Simulation summary

r²SCAN+U+rVV10 predicts that PtCu₂F₆ (space group #15) has a calculated Eg of 0.0 eV.
HSE06 predicts that Fr₃P₂Cl₉ (space group #164) has a calculated Eg of 2.9 eV.
r2SCAN gives Al₈Sr₁₄Ge₃ (space group #148) a calculated Eg of 0.2 eV.
r²SCAN+rVV10 predicts that ThMnNa₂Se₄ (space group #10) has a calculated Eg of 1.4 eV.
HSE06 gives ZnNa₆O₄ (space group #186) a calculated Eg of 3.2 eV.
HSE06 gives Ag2ZrTe3 (space group C2/m) a calculated Eg of 0.9 eV.
r2SCAN predicts that CuPtTi (space group #107) has a calculated Eg of 0.0 eV.
r²SCAN+rVV10 gives Au₂Ag₃Br₈ (space group #2) a calculated Eg of 0.0 eV.
r²SCAN+rVV10 predicts that Ba4SbIBr2 (space group P2/m) has a calculated Eg of 0.0 eV.
HSE06 predicts that Ag₂La₂As₃ (space group #12) has a calculated Eg of 0.4 eV.
HSE06 predicts that SnPt₃Sr₂ (space group #166) has a calculated Eg of 0.0 eV.
HSE06 predicts that ScBa₂Sb₂ (space group #72) has a calculated Eg of 0.0 eV.
r2SCAN gives HfNbPd (space group P4/nmm) a calculated Eg of 0.0 eV.
HSE06 predicts that K2Mn(SO4)2·2H2O (space group P-1) has a calculated Eg of 5.9 eV.
HSE06 predicts that Ni3Rh3Ga (space group R-3) has a calculated Eg of 0.0 eV.
r2SCAN gives LiBrO4·H2O (space group C2/c) a calculated Eg of 4.2 eV.
r2SCAN gives Heusler SnTiPd₂ a calculated Eg of 0.0 eV.
HSE06 gives Rh₂Ca (space group #194) a calculated Eg of 0.0 eV. As measured, Rh2Ca (Fd-3m) has a band gap of 0 eV (a metal, no gap).
HSE06 gives C₁₅H₁₂ClN₃O₄ (space group #9) a calculated Eg of 2.9 eV.
r2SCAN predicts that Co₂LaSb₂ (space group #129) has a calculated Eg of 0.0 eV.
HSE06 predicts that Ca3SbP (space group Pmmn) has a calculated Eg of 1.3 eV.
HSE06 gives C₁₈H₁₆O₅ (space group #2) a calculated Eg of 3.8 eV.
HSE06 gives GaTlI₄ (space group #14) a calculated Eg of 3.4 eV.
HSE06 predicts that AsS₂ (space group #4) has a calculated Eg of 2.1 eV.
HSE06 predicts that ZrCrCuS₄ (space group #3) has a calculated Eg of 1.4 eV.
r²SCAN+rVV10 gives Y₅CaAs₆ (space group #12) a calculated Eg of 0.0 eV.
HSE06 gives BiYO₂Br₂ (space group #99) a calculated Eg of 3.4 eV.
HSE06 predicts that RhAgF₆ (space group #14) has a calculated Eg of 1.5 eV.
r2SCAN predicts that AlHf₂ (space group #194) has a calculated Eg of 0.0 eV.
HSE06 predicts that Rh₂FeO₆ (space group #162) has a calculated Eg of 0.0 eV.
HSE06 gives monoclinic sodium hexafluoroscandate a calculated Eg of 9.3 eV.
r²SCAN+rVV10 predicts that C₁₆H₁₁OCl (space group #1) has a calculated Eg of 2.3 eV.